Computed values

We ran EAM (force field) on CoPd in Pm-3m, #221 (constrained to the CoFe lattice) and found that its shear modulus (Hill average) is 73.26 GPa, its Young's modulus (Hill average) is 205.9 GPa, its elastic constant C11 is 384.6 GPa, its elastic constant C12 is 350.6 GPa, its elastic constant C44 is 171.2 GPa and its Poisson's ratio (Hill average) is 0.405.

We ran PET-OMat-S (machine-learned potential) on BAlSb2 in P-4m2 and found that its shear modulus (Hill average) is 37.48 GPa, its Young's modulus (Hill average) is 94.87 GPa, its elastic constant C11 is 114.1 GPa, its elastic constant C12 is 34.13 GPa, its elastic constant C13 is 49.13 GPa and its elastic constant C33 is 115.5 GPa.

We ran MACE-MPA-0 (machine-learned potential) on MgZnO2 in Pmn2_1, #31 and found that its shear modulus (Hill average) is 33.59 GPa and its Young's modulus (Hill average) is 91.28 GPa.

We ran PET-MAD-S 1.6+D3(BJ) (machine-learned potential) on IrNbS in Pmn21 and found that its shear modulus (Hill average) is 63.59 GPa, its Young's modulus (Hill average) is 168.1 GPa, its Poisson's ratio (Hill average) is 0.322, its longitudinal speed of sound in a polycrystal is 4.964 km/s, its transverse speed of sound in a polycrystal is 2.545 km/s and its elastic Debye temperature is 324.6 K.

We ran GFN1-xTB (tight binding) on B4P3N in P-43m, #215 and found that its shear modulus (Hill average) is 159.8 GPa, its Young's modulus (Hill average) is 376.9 GPa, its elastic constant C11 is 366.1 GPa, its elastic constant C12 is 110.4 GPa, its elastic constant C44 is 185.6 GPa and its Poisson's ratio (Hill average) is 0.179.

When WMoN2 in P-3m1, #164 is calculated with PET-OMat-S (machine-learned potential), the shear modulus (Hill average) is 221.6 GPa, the Young's modulus (Hill average) is 548.9 GPa, the elastic constant C11 is 567.6 GPa, the elastic constant C12 is 224.9 GPa, the elastic constant C13 is 211.8 GPa and the elastic constant C33 is 733.1 GPa.

When VSi5C5Sn in Cm, #8 is calculated with PET-OMat-S (machine-learned potential), the shear modulus (Hill average) is 110.3 GPa, the Young's modulus (Hill average) is 270.6 GPa, the Poisson's ratio (Hill average) is 0.226, the longitudinal speed of sound in a polycrystal is 8.589 km/s, the transverse speed of sound in a polycrystal is 5.110 km/s and the elastic Debye temperature is 733.3 K.

We ran MACE-MPA-0 (machine-learned potential) on SnOS in P2_13, #198 and found that its shear modulus (Hill average) is 10.38 GPa, its Young's modulus (Hill average) is 29.98 GPa, its elastic constant C11 is 123.7 GPa, its elastic constant C12 is 70.20 GPa, its elastic constant C44 is 4.82 GPa and its Poisson's ratio (Hill average) is 0.443.

We ran MACE-MPA-0 (machine-learned potential) on InScO3 in C2/m and found that its shear modulus (Hill average) is 43.31 GPa and its Young's modulus (Hill average) is 118.0 GPa.

When NiFeCo in I4mm, #107 is calculated with MACE-MPA-0 (machine-learned potential), the shear modulus (Hill average) is 71.88 GPa, the Young's modulus (Hill average) is 189.4 GPa, the elastic constant C11 is 299.1 GPa, the elastic constant C12 is 70.51 GPa, the elastic constant C13 is 141.6 GPa and the elastic constant C33 is 251.7 GPa. When NiFeCo (alloy, Fm-3m) is measured, the shear modulus is 65 GPa (isotropic average from single-crystal sound velocities). When NiFeCo (Fm-3m) is measured, the Young's modulus is 162 GPa (polycrystal).

We ran PBE on GeSi5N8 in Pm and found that its shear modulus (Hill average) is 111.1 GPa, its Young's modulus (Hill average) is 285.8 GPa, its Poisson's ratio (Hill average) is 0.286, its Vickers hardness (empirical estimate) is 16.77 GPa and its longitudinal speed of sound in a polycrystal is 10.27 km/s.

When Pb2Sn2S3Se in R3m is calculated with LDA, the shear modulus (Hill average) is 35.99 GPa, the Young's modulus (Hill average) is 90.44 GPa, the elastic constant C11 is 109.2 GPa, the elastic constant C12 is 31.16 GPa, the elastic constant C13 is 46.97 GPa and the elastic constant C33 is 88.42 GPa.

We ran PBEsol on Hg2Zn2S3Se in P3m1 (remark: doubtful) and found that its shear modulus (Hill average) is 18.79 GPa, its Young's modulus (Hill average) is 51.27 GPa, its elastic constant C11 is 83.09 GPa, its elastic constant C12 is 50.07 GPa, its elastic constant C13 is 46.75 GPa and its elastic constant C33 is 120.4 GPa.

We ran LAK on Zr3GeO8 in P-43m, #215 and found that its shear modulus (Hill average) is 95.11 GPa, its Young's modulus (Hill average) is 250.5 GPa, its Poisson's ratio (Hill average) is 0.317, its longitudinal speed of sound in a polycrystal is 7.763 km/s and its transverse speed of sound in a polycrystal is 4.018 km/s.

When ZB GaAs is calculated with optB88-vdW, the shear modulus (Hill average) is 37.56 GPa, the Young's modulus (Hill average) is 92.86 GPa, the elastic constant C11 is 93.65 GPa, the elastic constant C12 is 41.19 GPa, the elastic constant C44 is 47.77 GPa and the Poisson's ratio (Hill average) is 0.236. As measured, GaAs (F-43m) has a shear modulus of 46.6 GPa, a Young's modulus of 124 GPa, a C11 of 118.8 GPa (single crystal, 300 K), a C12 of 53.2 GPa, a C44 of 59.6 GPa (cubic, 298 K) and a Poisson's ratio of 0.24.

When Al4SbP3 in P-43m, #215 is calculated with r2SCAN, the shear modulus (Hill average) is 45.47 GPa, the Young's modulus (Hill average) is 114.5 GPa, the elastic constant C11 is 121.2 GPa, the elastic constant C12 is 58.25 GPa and the elastic constant C44 is 58.21 GPa.

We ran PBE on wurtzite AlSb and found that its shear modulus (Hill average) is 28.18 GPa, its Young's modulus (Hill average) is 71.06 GPa, its elastic constant C11 is 91.03 GPa, its elastic constant C12 is 33.15 GPa and its elastic constant C13 is 23.18 GPa. When AlSb (F-43m) is measured, the Young's modulus is 83 GPa (polycrystal, 298 K). When AlSb (zincblende, F-43m) is measured, the shear modulus is 31.1 GPa (isotropic polycrystal average).

When PbSiO3 in Pm-3m, #221 is calculated with revPBE, the shear modulus (Hill average) is 111.5 GPa, the Young's modulus (Hill average) is 277.4 GPa, the elastic constant C11 is 246.5 GPa, the elastic constant C12 is 148.1 GPa and the elastic constant C44 is 191.0 GPa. Experimentally, PbSiO3 (amorphous) has a Young's modulus of 44.08 GPa.

We ran PET-OMat-S+D3(BJ) (machine-learned potential) on BiSbTe3 in C2/m, #12 and found that its shear modulus (Hill average) is 16.52 GPa and its Young's modulus (Hill average) is 42.95 GPa.

When LuTaO4 in Cmmm is calculated with PBEsol, the shear modulus (Hill average) is 87.72 GPa, the Young's modulus (Hill average) is 228.9 GPa, the Poisson's ratio (Hill average) is 0.304, the longitudinal speed of sound in a polycrystal is 5.853 km/s and the transverse speed of sound in a polycrystal is 3.103 km/s.

When SnReS4 in Imma is calculated with MACE-MPA-0 (machine-learned potential), the shear modulus (Hill average) is 21.09 GPa and the Young's modulus (Hill average) is 52.75 GPa.

We ran PBEsol on InAlO3 in R32, #155 and found that its shear modulus (Hill average) is 90.14 GPa, its Young's modulus (Hill average) is 235.2 GPa, its elastic constant C11 is 355.2 GPa, its elastic constant C12 is 169.8 GPa and its elastic constant C13 is 121.2 GPa.

When MnPtNi6 in P4/mmm is calculated with SevenNet-l3i5 (machine-learned potential), the shear modulus (Hill average) is 73.44 GPa, the Young's modulus (Hill average) is 195.1 GPa, the elastic constant C11 is 251.6 GPa, the elastic constant C12 is 162.4 GPa, the elastic constant C13 is 158.5 GPa and the elastic constant C33 is 244.8 GPa.

When cubic BaTiO3 is calculated with PBE, the shear modulus (Hill average) is 107.9 GPa, the Young's modulus (Hill average) is 264.6 GPa, the elastic constant C11 is 278.6 GPa, the elastic constant C12 is 101.7 GPa and the elastic constant C44 is 123.3 GPa. When it is measured, the Young's modulus is 120 GPa (cubic, ceramic, above Tc), the C11 is 214 GPa (cubic), the C12 is 140 GPa (cubic) and the C44 is 119 GPa (cubic). When BaTiO3 (P4mm) is measured, the shear modulus is 38 GPa (ceramic, 298 K, about 99% dense, ultrasonic).

We ran MEAM (force field) on MnFeCo6 in P4/mmm and found that its shear modulus (Hill average) is 77.49 GPa, its Young's modulus (Hill average) is 205.9 GPa, its elastic constant C11 is 267.5 GPa, its elastic constant C12 is 170.3 GPa, its elastic constant C13 is 164.9 GPa and its elastic constant C33 is 266.6 GPa.

We ran MACE-MPA-0 (machine-learned potential) on CuAu-I ordered InGaAs2 in P-4m2 and found that its shear modulus (Hill average) is 24.60 GPa, its Young's modulus (Hill average) is 64.32 GPa, its energy relative to the Cm structure is 3.57 meV/atom, its Poisson's ratio (Hill average) is 0.307, its Vickers hardness (empirical estimate) is 3.715 GPa and its longitudinal speed of sound in a polycrystal is 4.131 km/s.

We ran PET-OMAD-S (machine-learned potential) on VWCAs in R3m and found that its shear modulus (Hill average) is 69.60 GPa, its Young's modulus (Hill average) is 187.9 GPa, its elastic constant C11 is 305.3 GPa, its elastic constant C12 is 133.4 GPa, its elastic constant C13 is 165.4 GPa and its elastic constant C33 is 345.6 GPa.

We ran MACE-MPA-0 (machine-learned potential) on VTaC2 in P-6, #174 and found that its shear modulus (Hill average) is 45.20 GPa, its Young's modulus (Hill average) is 127.4 GPa, its elastic constant C11 is 254.5 GPa, its elastic constant C12 is 224.5 GPa, its elastic constant C13 is 175.0 GPa and its elastic constant C33 is 498.2 GPa.

When Zr4AlN3 in P6_3/mmc, #194 is calculated with PET-MAD-S 1.6 (machine-learned potential), the shear modulus (Hill average) is 112.4 GPa, the Young's modulus (Hill average) is 274.2 GPa, the elastic constant C11 is 312.1 GPa, the elastic constant C12 is 90.22 GPa, the elastic constant C13 is 102.0 GPa and the elastic constant C33 is 261.3 GPa.

We ran PET-OMat-S (machine-learned potential) on SnSi5 in Imm2 and found that its shear modulus (Hill average) is 48.77 GPa and its Young's modulus (Hill average) is 120.4 GPa.

We ran PET-OMAD-S (machine-learned potential) on SnCd3Se2Te2 in C2/m, #12 and found that its shear modulus (Hill average) is 23.86 GPa, its Young's modulus (Hill average) is 62.28 GPa, its Poisson's ratio (Hill average) is 0.305, its longitudinal speed of sound in a polycrystal is 3.472 km/s, its transverse speed of sound in a polycrystal is 1.839 km/s and its elastic Debye temperature is 207.7 K.

We ran PET-OMat-S (machine-learned potential) on RuIr2TaO8 in Cmm2, #35 and found that its shear modulus (Hill average) is 91.48 GPa, its Young's modulus (Hill average) is 243.9 GPa, its Poisson's ratio (Hill average) is 0.333, its longitudinal speed of sound in a polycrystal is 6.113 km/s, its transverse speed of sound in a polycrystal is 3.059 km/s and its elastic Debye temperature is 456.0 K.